SnSiGe (Cm, monoclinic) (biaxially strained by -0.8% in the (100) plane) was studied in PBE, where its frequency of the lowest Γ-point optical mode (negative values denote imaginary frequencies) equals 58.35 cm^-1.

Na₂PdI₆ (Fm-3m, cubic) was studied in r2SCAN, where its frequency of the lowest Γ-point optical mode (negative values denote imaginary frequencies) equals -67.34 cm^-1.

Within PBEsol, ordered Ge₀.₂₅Si₀.₇₅C (P3m1, trigonal) is found to have a frequency of the lowest Γ-point optical mode (negative values denote imaginary frequencies) of 146.2 cm^-1 and a relative permittivity εr (electronic contribution, averaged over directions) of 7.374.

AsGa3N4 (P3m1) was studied in PBEsol, where its frequency of the lowest Γ-point optical mode (negative values denote imaginary frequencies) equals -31.62 cm^-1.

Within PBEsol, hexagonal diamond Si is found to have a frequency of the lowest Γ-point optical mode (negative values denote imaginary frequencies) of 94.08 cm^-1.

Co₂PtPd (Cmmm, orthorhombic) was studied in EAM (force field), where its frequency of the lowest Γ-point optical mode (negative values denote imaginary frequencies) equals 58.66 cm^-1.

Within GFN1-xTB (tight binding), Ga4AlAs5 (Cm) is found to have a frequency of the lowest Γ-point optical mode (negative values denote imaginary frequencies) of 55.56 cm^-1.

Within PET-OMAD-S (machine-learned potential), In (P6₃/mmc, hexagonal) is found to have a frequency of the lowest Γ-point optical mode (negative values denote imaginary frequencies) of 19.52 cm^-1.

Within SevenNet-0 (machine-learned potential), Co₃NiSiSn (P3m1, trigonal) is found to have a frequency of the lowest Γ-point optical mode (negative values denote imaginary frequencies) of 105.1 cm^-1.

Within SevenNet-l3i5 (machine-learned potential), Sc₃Zr₂N₃O₄ (Immm, orthorhombic) is found to have a frequency of the lowest Γ-point optical mode (negative values denote imaginary frequencies) of -313.6 cm^-1.

SnPtS₄ (P3m1, trigonal) was studied in PET-OMat-S+D3(BJ) (machine-learned potential), where its frequency of the lowest Γ-point optical mode (negative values denote imaginary frequencies) equals 19.78 cm^-1.

ordered Cd₀.₅Zn₀.₅O (P-4m2, tetragonal) was studied in PBE, where its frequency of the lowest Γ-point optical mode (negative values denote imaginary frequencies) equals 100.2 cm^-1.

AgCu₂Al (Imm2, orthorhombic) was studied in PET-MAD-S 1.6 (machine-learned potential), where its frequency of the lowest Γ-point optical mode (negative values denote imaginary frequencies) equals 72.53 cm^-1.

h-BN-type MgO (biaxially strained by -2.4% in the (11-20) plane) was studied in SCAN, where its frequency of the lowest Γ-point optical mode (negative values denote imaginary frequencies) equals 286.8 cm^-1.

Within MACE-MPA-0 (machine-learned potential), ordered ZnSe₀.₅Te₀.₅ (Amm2, orthorhombic) is found to have a frequency of the lowest Γ-point optical mode (negative values denote imaginary frequencies) of -64.62 cm^-1.

SnPb3S4 (Cmmm) (at 4 GPa) was studied in LDA, where its frequency of the lowest Γ-point optical mode (negative values denote imaginary frequencies) equals 43.77 cm^-1.

rhombohedral Sb (R-3m, rhombohedral) (biaxially strained by +1% in the (0001) plane) was studied in PBEsol, where its frequency of the lowest Γ-point optical mode (negative values denote imaginary frequencies) equals 80.48 cm^-1.

ZrNbCN (P4/mmm) (-0.5% uniaxial strain along [001]) was studied in r2SCAN, where its frequency of the lowest Γ-point optical mode (negative values denote imaginary frequencies) equals 197.4 cm^-1.

MoCrC₂Se₂ (P2/m, monoclinic) was studied in SevenNet-0 (machine-learned potential), where its frequency of the lowest Γ-point optical mode (negative values denote imaginary frequencies) equals -65.91 cm^-1.

alpha-GeTe was studied in LDA, where its frequency of the lowest Γ-point optical mode (negative values denote imaginary frequencies) equals 73.13 cm^-1.

W₃TeO₁₂ (Pmm2, orthorhombic) was studied in SevenNet-l3i5 (machine-learned potential), where its frequency of the lowest Γ-point optical mode (negative values denote imaginary frequencies) equals -82.09 cm^-1.

RuSi₂ (Fm-3m, cubic) (cell parameters taken from CoSi₂) was studied in PBE, where its frequency of the lowest Γ-point optical mode (negative values denote imaginary frequencies) equals 375.3 cm^-1.

Within PBEsol, ordered W₀.₅Mo₀.₅ (Cmmm, orthorhombic) (biaxially strained by -1% in the (100) plane) is found to have a frequency of the lowest Γ-point optical mode (negative values denote imaginary frequencies) of 145.9 cm^-1.

Within MACE-MPA-0 (machine-learned potential), Mg3Al2SnO8 (Cm) is found to have a frequency of the lowest Γ-point optical mode (negative values denote imaginary frequencies) of 124.1 cm^-1.

Sc₂Ge₂O₅ (P-3m1, trigonal) was studied in rev-vdW-DF2, where its frequency of the lowest Γ-point optical mode (negative values denote imaginary frequencies) equals -155.2 cm^-1.

tetragonal CsO2 (I4/mmm) was studied in PBEsol, where its frequency of the lowest Γ-point optical mode (negative values denote imaginary frequencies) equals 129.9 cm^-1.

Within PBE, ideal beta-cristobalite GeO₂ is found to have a frequency of the lowest Γ-point optical mode (negative values denote imaginary frequencies) of -156.4 cm^-1, a relative permittivity εr (electronic contribution, averaged over directions) of 2.415, a long-wavelength index of refraction (isotropic average) of 1.554 and an extraordinary minus ordinary refractive index of 0.000. Experimentally, GeO2 (P42/mnm) has an electronic permittivity of 4.4 (along c). Experimentally, GeO2 (hexagonal, P3121) has a size of the birefringence of 0.04. Experimentally, GeO2 (quartz, P3121) has a refractive index of 1.735.

Within PET-OMat-S (machine-learned potential), GeSn₂N₄ (I-42d, tetragonal) (under 16 GPa) is found to have a frequency of the lowest Γ-point optical mode (negative values denote imaginary frequencies) of 87.82 cm^-1.

NbZrN₂ (P4/mmm, tetragonal) (cell parameters taken from HfZrN₂) was studied in PBEsol, where its frequency of the lowest Γ-point optical mode (negative values denote imaginary frequencies) equals 151.4 cm^-1.

HfTe₂ (P-3m1, trigonal) (biaxially strained by +2% in the (0001) plane) was studied in r2SCAN+rVV10, where its frequency of the lowest Γ-point optical mode (negative values denote imaginary frequencies) equals 89.08 cm^-1.

Pb₂SnTiO₆ (P4mm, tetragonal) was studied in MACE-MPA-0 (machine-learned potential), where its frequency of the lowest Γ-point optical mode (negative values denote imaginary frequencies) equals -92.99 cm^-1.

Within PBEsol, Ga₃PSb₂ (Imm2, orthorhombic) (biaxially strained by -3.6% in the (010) plane) is found to have a frequency of the lowest Γ-point optical mode (negative values denote imaginary frequencies) of 50.52 cm^-1.